Task: estimate the AMSET without the carriers' screening of phonons (r²SCAN's bands fitted to HSE06's, with spin-orbit coupling) result for K$_{2}$PbUO$_{6}$ in Fm-3m (temperature: 900, bands: hse06, carriers: electrons, doping: 19).
Answer: mobility of electrons at 900 K by AMSET 0.0 cm²/(V s), mobility of electrons at 900 K by AMSET along the second-best axis 0.0 cm²/(V s), share of polar phonons in the pure crystal's scattering of electrons at 900 K 97 %, rate at which polar phonons scatter electrons in the pure crystal at 900 K 1445.3 per ps, mobility with 10¹⁹ electrons per cm³ at 900 K by AMSET 0.0 cm²/(V s) and conductivity with 10¹⁹ electrons per cm³ at 900 K by AMSET 1 S/cm

Task: estimate the r²SCAN result for Mn$_{3}$Al in Pm-3m.
Answer: volume 14.0 Å³/atom

Task: estimate the r²SCAN result for YAuC in C2/m.
Answer: density 8.68 g/cm³, energy above competing phases 146 meV/atom, cohesive energy 5.57 eV/atom and states at Fermi level 0.33 per eV per atom

Task: estimate the HSE06 result for MgGa$_{2}$Te$_{4}$ in Pc.
Answer: calculated band gap 2.09 eV

Q: What does an optimally tuned hybrid (PBE-based, with a spin-orbit correction) give for Hg$_{3}$V$_{2}$O$_{6}$ in P-1?
A: The calculated excess of the least direct gap over the band gap, by the optimally tuned hybrid is 0.50 eV.

Task: estimate the r²SCAN result for the (101) surface of Hf2TiNb3O9N3 in P21.
Answer: surface energy 1.31 J/m2

Q: What does r²SCAN+U give for K2Ba2FeNb3O12 in R3m?
A: The net magnetic moment is 0.00 μB/atom.

Task: estimate the r²SCAN+rVV10 result for the Ge$_{6}$Sb$_{3}$As (001) surface in Pm.
Answer: surface energy 0.19 J/m2

Q: What does r²SCAN give for the (10-14) surface of Ca2Mg2Cu3Zn12 in R-3m?
A: The surface energy is 1.10 J/m2.

Task: estimate the LDA result for KMoO$_{2}$F in P3$_{1}$21.
Answer: shear modulus 79 GPa and Young's modulus 204 GPa

Q: What does r²SCAN give for the (10-11) surface of In3AlF6 in R-3?
A: The surface energy is 0.07 J/m2.

Task: estimate the r²SCAN's bands fitted to HSE06's (with spin-orbit coupling) result for Li$_{3}$GeSb$_{3}$Te$_{7}$ in R3 (temperature: 600, bands: hse06, carriers: electrons, doping: 19).
Answer: band gap of the bands used, in HSE06 with spin-orbit coupling 0.93 eV

Task: estimate the r²SCAN result for Hf$_{3}$NiO in Cmcm.
Answer: density 13.14 g/cm³, energy above competing phases -4 meV/atom, cohesive energy 6.68 eV/atom and states at Fermi level 0.62 per eV per atom

Q: What does r²SCAN give for Ti2NbVW2Zn in I4mm?
A: The energy above competing phases is 47 meV/atom.

Task: estimate the r²SCAN result for VRe$_{4}$N$_{3}$ in P-6m2.
Answer: volume 10.7 Å³/atom

Q: What does r²SCAN give for the Si$_{2}$CTe (001) surface in P-42$_{1}$m?
A: The ionization energy is 5.48 eV.

Task: estimate the r²SCAN result for Ag$_{2}$InAlTe$_{4}$ in Pmn2$_{1}$.
Answer: density 5.57 g/cm³, energy above competing phases 11 meV/atom and cohesive energy 3.00 eV/atom

Task: estimate the r²SCAN result for BaZn$_{3}$GeN$_{4}$ in Cm.
Answer: bulk modulus 124 GPa

Task: estimate the r²SCAN result for Tl$_{2}$Ti$_{2}$O$_{7}$ in P2$_{1}$/c.
Answer: formation energy -2.16 eV/atom

Q: What does PBEsol give for TaIr in P4/mmm?
A: The density is 19.85 g/cm³, the energy above competing phases is -4 meV/atom and the states at Fermi level is 0.70 per eV per atom.

Q: What does PBEsol give for the CrTc$_{2}$C$_{2}$ (10-10) surface in P6$_{3}$/mmc (no spin)?
A: The work function is 4.92 eV.

Task: estimate the r²SCAN result for Nb$_{4}$C$_{3}$O$_{2}$ in Cm.
Answer: formation energy -1.15 eV/atom

Q: What does perturbation theory (r²SCAN) give for YScTe$_{2}$Se$_{2}$ in C2/c (temperature: 600, bands: hse06, carriers: electrons, doping: 19)?
A: The electronic permittivity, as AMSET was given it is 12.5.

Q: What does r²SCAN+rVV10 give for Rb4Bi4O11F in P4/mmm?
A: The volume is 15.3 Å³/atom.

Q: What does HSE06 give for NaSbO$_{2}$ (sodium antimonite) in Pca2$_{1}$?
A: The calculated least direct gap is 4.23 eV.

Task: estimate the r²SCAN+rVV10 result for the (100) surface of Cs3NbTe4 in Pnma.
Answer: surface energy 0.27 J/m2

Task: estimate the r²SCAN result for PtHfO$_{4}$ in Cmmm.
Answer: density 10.30 g/cm³, energy above competing phases 54 meV/atom and cohesive energy 6.06 eV/atom

Q: What does r²SCAN give for Y$_{2}$NiBeSi$_{2}$ in Pmm2?
A: The density is 4.66 g/cm³, the energy above competing phases is 17 meV/atom, the cohesive energy is 5.10 eV/atom and the states at Fermi level is 0.47 per eV per atom.

Task: estimate the HSE06 result for AuSbS$_{2}$ in C2/c (temperature: 300).
Answer: lattice thermal conductivity along c at 300 K by the Boltzmann equation in HSE06 0.65 W/(m K)

Task: estimate the r²SCAN result for C15 HfMo$_{2}$.
Answer: volume 17.9 Å³/atom
As measured, HfMo2 (Fd-3m) has a volume of 17.90 Å³/atom (diffraction).

Task: estimate the r²SCAN+rVV10 result for YIn$_{11}$N$_{12}$ in P3m1.
Answer: bulk modulus 142 GPa

Task: estimate the r²SCAN+U result for Zn$_{3}$MnO$_{4}$ in Pmn2$_{1}$.
Answer: volume 12.2 Å³/atom